In the lab, PbS (Fm-3m) shows a volume of 25.91 Å³/atom (150 K, diffraction). WC gives rock-salt lead(II) sulfide a cell volume per atom of 25.6 Å3/atom. PBEsol+D3 gives Al2TeO6 (space group Cmmm) (remark: doubtful: it includes the strain energy of another functional's geometry) a configurational energy (P42/mnm ordering taken as zero) of 80.46 meV/atom. rev-vdW-DF2 gives tetragonal SnMg₂SiN₄ (space group I4̄, no. 82) a harmonic mean of the directional hole effective masses of 1.082 m_e. SevenNet-l3i5 (machine-learned potential) predicts that orthorhombic Ni₂GaBi intermetallic (space group Pmn2₁, no. 31) (+1.5% uniaxial strain along [001]) has a ΔE vs. the undeformed cell of 0.618 meV/atom and a uniaxial stress (tension positive) of 0.789 GPa. PBEsol gives RbN2 (space group I4/mmm) (remark: without LO-TO splitting) a highest-frequency Γ mode without LO–TO splitting of 1965 1/cm. LDA predicts that hexagonal ReAsF (space group P6̄m2, no. 187) has a DOS within ~0.2 eV of EF of 0.700 states/eV per atom. PET-OMAD-S (machine-learned potential) gives orthorhombic Cd₂Mg₂S₃Se (space group Cmmm, no. 65) (+2% biaxial strain in the (010) plane, other dimensions held) a lowest zone-center optical phonon frequency (negative if imaginary) of 47.83 1/cm. optB88-vdW gives monoclinic SnHfP₂I₂ (space group Pm, no. 6) a DOS within ~0.2 eV of EF of 0.367 states/eV per atom. PBEsol gives trigonal Hg₂SSe (space group P3m1, no. 156) (+1% biaxial strain in the (0001) plane) a cell parameter a of 4.294 Å, a c-axis length of 6.901 Å, a volumetric mass density of 7.718 g/cm3, a ⟨dNN⟩ of 2.589 Å, a shortest Se–neighbor distance in the first coordination shell of 2.646 Å and a longest Se–X distance (X = first-shell neighbor) of 2.678 Å. PBE predicts that TaNb3O8 (space group Cmmm) (-1% biaxial strain in the (001) plane) has a DOS within ~0.4 eV of EF of 0.488 states/eV per atom and an average in-plane normal stress (+ tensile, − compressive) of -3.106 GPa. PBE gives orthorhombic molybdenum ruthenium nitride (MoRuN₂) (space group Cmc2₁, no. 36) (+2% biaxial strain in the (001) plane, other dimensions held) a DOS within ~0.4 eV of EF of 0.658 states/eV per atom, a ΔE vs. the undeformed cell of 11.76 meV/atom and an average in-plane normal stress (+ tensile, − compressive) of 8.572 GPa. PBE+D3(BJ) gives monoclinic Hf₂S₃Se (space group Cm, no. 8) (remark: doubtful: the gap is so narrow that the bands may be inverted) a harmonic mean of the directional hole effective masses of 0.487 m_e. PBE predicts that antifluorite cuprous telluride (remark: doubtful) has a DOS within ~0.2 eV of EF of 0.048 states/eV per atom. revPBE gives trigonal SnGeSi (space group P3m1, no. 156) a DOS within ~0.2 eV of EF of 0.029 states/eV per atom. revPBE predicts that an isolated sheet of zinc bismuth telluride (ZnBi₂Te₄) (+3.6% biaxial strain in its plane) has a CBM depth below vacuum of 4.74 eV. PBE gives rhombohedral NiAl₃ (nickel trialuminide) (space group R3̄m, no. 166) (-0.75% biaxial strain in the (0001) plane) a DOS within ~0.2 eV of EF of 0.310 states/eV per atom and an average band velocity magnitude at EF of 7.166 10⁵ m/s.